- AlAu2GaO4 [Pnnm]: r2SCAN (remark: doubtful) lattice thermal conductivity at 300 K, averaged over x, y and z 21.79 W/m·K, average lattice thermal conductivity of the isotopically pure crystal at 300 K 21.89 W/m·K
- ZrSn3S6Se2 [R-3m]: r2SCAN (remark: doubtful) lattice thermal conductivity at 300 K, averaged over x, y and z 2.025 W/m·K, lattice contribution to the thermal conductivity normal to the c axis at 300 K 1.876 W/m·K, κph ∥ c at 300 K 2.323 W/m·K, average lattice thermal conductivity of the isotopically pure crystal at 300 K 2.039 W/m·K
- ordered Mg0.6Zn0.4O [R-3m], (0001) plane strained biaxially by +1.6%: r2SCAN lattice thermal conductivity at 300 K, averaged over x, y and z 8.649 W/m·K, lattice contribution to the thermal conductivity normal to the c axis at 300 K 9.994 W/m·K, κph ∥ c at 300 K 5.959 W/m·K, average lattice thermal conductivity of the isotopically pure crystal at 300 K 8.846 W/m·K
- BeZn3S4 [P-43m]: r2SCAN lattice thermal conductivity at 300 K, averaged over x, y and z 17.88 W/m·K, average lattice thermal conductivity of the isotopically pure crystal at 300 K 19.26 W/m·K
- B4 MgSe: PET-OMAD-S (machine-learned potential) lattice thermal conductivity at 300 K, averaged over x, y and z 11.93 W/m·K, lattice contribution to the thermal conductivity normal to the c axis at 300 K 11.49 W/m·K, κph ∥ c at 300 K 12.82 W/m·K, average lattice thermal conductivity of the isotopically pure crystal at 300 K 12.52 W/m·K
- HgCdSTe [P3m1]: PBEsol (remark: doubtful) lattice thermal conductivity at 300 K, averaged over x, y and z 1.108 W/m·K, lattice contribution to the thermal conductivity normal to the c axis at 300 K 1.212 W/m·K, κph ∥ c at 300 K 0.898 W/m·K, average lattice thermal conductivity of the isotopically pure crystal at 300 K 1.114 W/m·K
- ordered CdSe0.5S0.5 [P-4m2], 4/4 superlattice: PBEsol (remark: doubtful: the k-mesh, or the interpolation on it, may be too coarse) lattice thermal conductivity at 300 K, averaged over x, y and z 6.092 W/m·K, κph ∥ c at 300 K 5.674 W/m·K, average lattice thermal conductivity of the isotopically pure crystal at 300 K 6.251 W/m·K
- antifluorite K2S, +2% [111] uniaxial strain: PET-OMAD-S (machine-learned potential) lattice thermal conductivity at 300 K, averaged over x, y and z 3.116 W/m·K, lattice contribution to the thermal conductivity normal to the c axis at 300 K 3.192 W/m·K, κph ∥ c at 300 K 2.965 W/m·K, average lattice thermal conductivity of the isotopically pure crystal at 300 K 3.136 W/m·K
- 8H-CSi [P63mc]: PET-OMat-S (machine-learned potential) lattice thermal conductivity at 300 K, averaged over x, y and z 309.9 W/m·K, lattice contribution to the thermal conductivity normal to the c axis at 300 K 349.4 W/m·K, κph ∥ c at 300 K 231.0 W/m·K, average lattice thermal conductivity of the isotopically pure crystal at 300 K 348.0 W/m·K [lab value: CSi (4H, P63mc): thermal conductivity = 345 W/(m K) (single crystal, along c, 300 K, semi-insulating); CSi (6H, P63mc): thermal conductivity = 490 W/(m K) (single crystal, in the basal plane, 300 K, high purity); CSi (hexagonal (4H/6H)): thermal conductivity = 500 W/(m K)]
- Mg5O6Zn [P4/mmm], under 3 GPa pressure: r2SCAN lattice thermal conductivity at 300 K, averaged over x, y and z 26.51 W/m·K, lattice contribution to the thermal conductivity normal to the c axis at 300 K 30.64 W/m·K, κph ∥ c at 300 K 18.25 W/m·K, average lattice thermal conductivity of the isotopically pure crystal at 300 K 28.11 W/m·K
- ordered MgS0.25Se0.75 [Pm-3m], -0.8% [110] uniaxial strain: r2SCAN (remark: doubtful: the k-mesh, or the interpolation on it, may be too coarse) lattice thermal conductivity at 300 K, averaged over x, y and z 7.454 W/m·K, average lattice thermal conductivity of the isotopically pure crystal at 300 K 7.547 W/m·K
- zinc-blende LuN: PET-MAD-S 1.6 (machine-learned potential) lattice thermal conductivity at 300 K, averaged over x, y and z 69.41 W/m·K, average lattice thermal conductivity of the isotopically pure crystal at 300 K 69.46 W/m·K
- B3InN4 [P-43m]: PBEsol lattice thermal conductivity at 300 K, averaged over x, y and z 15.93 W/m·K, average lattice thermal conductivity of the isotopically pure crystal at 300 K 16.08 W/m·K, direction-averaged optical dielectric constant 5.660, directionally averaged long-wavelength refractive index 2.379, birefringence Δn (ne − no) 0.000
- Al6AsP5 [C222], under 1 GPa pressure: PET-OMAD-S (machine-learned potential) lattice thermal conductivity at 300 K, averaged over x, y and z 38.39 W/m·K, average lattice thermal conductivity of the isotopically pure crystal at 300 K 38.39 W/m·K
- MgO3Zn2 [P-3m1]: r2SCAN lattice thermal conductivity at 300 K, averaged over x, y and z 8.998 W/m·K, lattice contribution to the thermal conductivity normal to the c axis at 300 K 9.592 W/m·K, κph ∥ c at 300 K 7.811 W/m·K, average lattice thermal conductivity of the isotopically pure crystal at 300 K 9.165 W/m·K
- fluorite CdF2, -2.25% [111] uniaxial strain: PET-MAD-S 1.6 (machine-learned potential) lattice thermal conductivity at 300 K, averaged over x, y and z 4.755 W/m·K, lattice contribution to the thermal conductivity normal to the c axis at 300 K 4.416 W/m·K, κph ∥ c at 300 K 5.433 W/m·K, average lattice thermal conductivity of the isotopically pure crystal at 300 K 4.772 W/m·K [lab value: unstrained CdF2 (Fm-3m): thermal conductivity = 4.4 W/(m K) (300 K, steady-state longitudinal heat flow), thermal conductivity = 4.3 W/(m K) (300 K)]